* Ta3Ru8Al6Si (Cmmm): r2SCAN calculated band gap E_g 0.00 eV
* Ge2As2S6ClF (P-1): HSE06+D3 calculated band gap E_g 3.33 eV
* Ca6SnO8 (Cmmm): HSE06 calculated band gap E_g 4.72 eV
* BaPtO3 (Pbca): HSE06 calculated band gap E_g 3.69 eV
* Tl4CdO3 (R-3m): r2SCAN calculated band gap E_g 0.98 eV
* ScCoAl (Pnma): PBEsol calculated band gap E_g 0.00 eV
* BiCuMo3O12 (P21/c): HSE06 calculated band gap E_g 1.68 eV
* NaSbTe2 (R-3m): HSE06 calculated band gap E_g 1.16 eV [experimental value: NaSbTe2 (alloy, Fm-3m): band gap 0.47 eV]
* Lu2GeO5 (C2/c): an optimally tuned hybrid with spin-orbit coupling calculated band gap E_g 6.65 eV
* CaSn2Te3 (Cmmm): HSE06 calculated band gap E_g 0.00 eV
* Be2PoTe (P-4m2): HSE06 calculated band gap E_g 2.09 eV
* Ti3MoC4 (Cmmm): r2SCAN calculated band gap E_g 0.00 eV
* CaNdScO4 (Pnma): r2SCAN (remark: 4f levels left out) calculated band gap E_g 3.71 eV
* NaInMo2O8 (I-4): r²SCAN+rVV10 calculated band gap E_g 2.39 eV
* Zr3Mn2Ge3 (Cmcm): r2SCAN calculated band gap E_g 0.00 eV
* PdAu6In (I4/mmm): r2SCAN calculated band gap E_g 0.00 eV
* CuPt-ordered Ga2SbAs: HSE06 calculated band gap E_g 0.10 eV [experimental value: GaAs0.5Sb0.5 (alloy, F-43m): band gap 0.81 eV]
* LaFe2Ge2 (I4/mmm): r2SCAN calculated band gap E_g 0.00 eV [experimental value: band gap 0 eV (a metal, no gap)]
* Zr2SiSeS (P4/nmm): r2SCAN calculated band gap E_g 0.00 eV
* TaO(BO3) (Imma): HSE06 calculated band gap E_g 4.32 eV
* Na3Ga3WO6(AsO4)2 (P321): r2SCAN calculated band gap E_g 3.66 eV
* Sn2Ge5Si (C2/m): r2SCAN calculated band gap E_g 0.63 eV
* NiGe2F6 (Pa-3): r²SCANh calculated band gap E_g 4.89 eV
* K3Ba70(BO3)24P23 (P-3): HSE06 calculated band gap E_g 1.75 eV